1. L11 PtCu (R-3m), +4.5% uniaxial strain along [0001], other dimensions held: EAM (force field) softest optical mode frequency at q = 0 (negative if unstable) 78.62 1/cm
2. half-Heusler ScNiSb, pressure: 10 GPa: DFT-PBEsol softest optical mode frequency at q = 0 (negative if unstable) 232.6 1/cm, κl,avg (300 K) 24.13 W/m·K, mean phonon thermal conductivity κph at room temperature, excluding phonon-isotope scattering 25.15 W/m·K; vs measured: ScNiSb (F-43m) at ambient pressure: thermal conductivity = 8.1 W/(m K) (295 K, measured total)